Computed values

[PET-MAD-S 1.6 (machine-learned potential)] CuGaS2 (space group P3m1): bulk modulus K = 75 GPa [experiment: CuGaS2 (I-42d): bulk modulus 96 GPa]
[MACE-MPA-0 (machine-learned potential)] ScN (space group P63/mmc), started as P63/mmc: bulk modulus K = 181 GPa [experiment: ScN (Fm-3m): bulk modulus 221 GPa (powder, synchrotron XRD in a diamond anvil cell to 53.9 GPa)]
[r²SCAN] Y₂GaN₃ (space group P3̄m1, no. 164), under an applied pressure of 10 GPa: bulk modulus K = 221 GPa
[GGA-PBE] zirconium nitride (space group Fm3̄m, no. 225), constrained to the TiN lattice: bulk modulus K = 624 GPa [experiment: unstrained ZrN (cubic rocksalt, Fm-3m): bulk modulus 249 GPa]
[MACE-MPA-0+D3(BJ) (machine-learned potential)] CaMgOS (space group Cm, no. 8): bulk modulus K = 60 GPa
[r²SCAN] TaNbP₂ (space group Imm2, no. 44): bulk modulus K = 204 GPa
[PET-OMat-S (machine-learned potential)] Hg₄ZnS₂Te₃ (space group R3m, no. 160): bulk modulus K = 39 GPa
[GGA-PBEsol] B2 AlRh (space group Pm3̄m, no. 221): bulk modulus K = 213 GPa
[GFN1-xTB (tight binding)] InGa4AlP6 (space group P3m1): bulk modulus K = 71 GPa
[PET-OMat-S (machine-learned potential)] CdZr₂NiIn (space group Cmmm, no. 65): bulk modulus K = 95 GPa
[PET-OMat-S (machine-learned potential)] AlGaSbAs (space group Cm, no. 8): bulk modulus K = 53 GPa
[SevenNet-l3i5 (machine-learned potential)] Sr₂ZrNbO₆ (space group P4/mmm, no. 123): bulk modulus K = 160 GPa
[PET-OMat-S (machine-learned potential)] FeCoPt (space group I4mm, no. 107): bulk modulus K = 182 GPa
[GFN1-xTB (tight binding)] ZrTi₅C₂N₂ (space group C2, no. 5): bulk modulus K = 204 GPa
[GGA-PBEsol] Ca₃VO₄ (space group Pm3̄m, no. 221): bulk modulus K = 131 GPa
[PET-OMat-S (machine-learned potential)] PdNiSi₂ (space group Pmn2₁, no. 31): bulk modulus K = 150 GPa